Simulation summary

- CsBrF (I4/mmm, #139), gap: HSE06, wavelength: 589, thickness: 500: an independent-particle absorption spectrum (r²SCAN, shifted to HSE06's gap) computed height of the onset of absorption above the band gap 0.37 eV, spread of the onset of absorption between polarisations 1.06 eV, limiting solar efficiency of a film 500 nm thick 0.0 %, birefringence at 589 nm 0.659
- YGeSbO<sub>6</sub> (P312, #149): HSE06 hybrid DFT computed least direct gap 5.86 eV, computed band gap with spin-orbit coupling 5.61 eV, density 5.79 g/cm³, energy above competing phases -23 meV/atom
- Ba<sub>2</sub>Pt<sub>2</sub>S (R-3m, #166): HSE06 hybrid DFT computed least direct gap 1.52 eV, density 8.12 g/cm³
- Mg<sub>4</sub>Ir<sub>7</sub>As<sub>6</sub> (Im-3m, #229): PBEsol, at 300 K with vibrations volume at 300 K with vibrations by PBEsol 15.73 Å³ per atom; vs experimental value: volume = 15.53 Å³/atom (diffraction)
- IrTe3 (P-31m): r²SCAN with spin-orbit coupling inversion energy by r2SCAN (negative if inverted) 0.70 eV
- RbBr<sub>3</sub> (R-3m, #166): HSE06, on the structure from r²SCAN+rVV10, of the electrons alone, at long wavelengths refractive index in HSE06 1.929, birefringence in HSE06 0.788
- BiPO<sub>4</sub> (I-42m, #121): HSE06 hybrid DFT computed band gap 5.06 eV; vs experimental value: BiPO4 (phase not stated): optical gap = 4.2 eV (Tauc-type extrapolation, hydrothermal powder, UV-Vis diffuse reflectance)
- LiPdH (P-6m2, #187): GGA-PBEsol density 5.78 g/cm³, states at Fermi level 0.16 per eV per atom
- In<sub>2</sub>P<sub>2</sub>O<sub>7</sub> (P2<sub>1</sub>/c, #14): HSE06 hybrid DFT computed band gap 4.84 eV
- LaAu<sub>2</sub>Si<sub>2</sub> (I4/mmm, #139): GGA-PBEsol phonon-limited resistivity at 300 K along the best direction 13.88 μΩ cm, ratio of the highest to the lowest resistivity by direction 1.22, phonon-limited resistivity at 77 K by Ziman's formula 2.88 μΩ cm, rise of the phonon-limited resistivity with temperature at 300 K 0.36 % per K, Drude lifetime of the electrons at 300 K 13.4 fs, plasma energy in PBEsol 4.81 eV
- Ga<sub>2</sub>Se<sub>3</sub> (C222<sub>1</sub>, #20): r²SCAN with spin-orbit coupling spin splitting at the valence edge in r2SCAN 3 meV, Rashba coefficient of the valence edge in r2SCAN 0.11 eV Å, share of the valence edge's spins on one axis in r2SCAN 61 %, overall share of the valence edge's spins on one axis in r2SCAN 59 %, spin splitting at the conduction edge in r2SCAN 0.000 meV
- Cs<sub>2</sub>AuSn<sub>2</sub> (C2/c, #15): r2SCAN meta-GGA density 5.94 g/cm³, energy above competing phases 52 meV/atom, cohesive energy 2.63 eV/atom, states at Fermi level 0.29 per eV per atom